Computed values

## tetragonal Zr-Ru-Hg compound Zr2RuHg [P4/mmm]
HSE06 hybrid DFT results
remark: without LO-TO splitting
top zone-centre optical mode: 228 cm⁻¹

## trigonal ZnO (zinc oxide) [P3m1], +2.4% equibiaxial strain in (0001), other strain components zero
HSE06 hybrid DFT results
remark: without LO-TO splitting
top zone-centre optical mode: 543 cm⁻¹
experiment: unstrained ZnO (P63mc): highest zone-centre phonon 551.7 cm⁻¹ (single crystal, 10 K, inelastic neutron scattering)

## monoclinic In4Al2NSbAs4 [Pm]
PET-MAD-S 1.6 (machine-learned potential) results
remark: without LO-TO splitting
top zone-centre optical mode: 491 cm⁻¹

## ZrSSe [P21/m]
DFT-LDA results
remark: without LO-TO splitting
top zone-centre optical mode: 317 cm⁻¹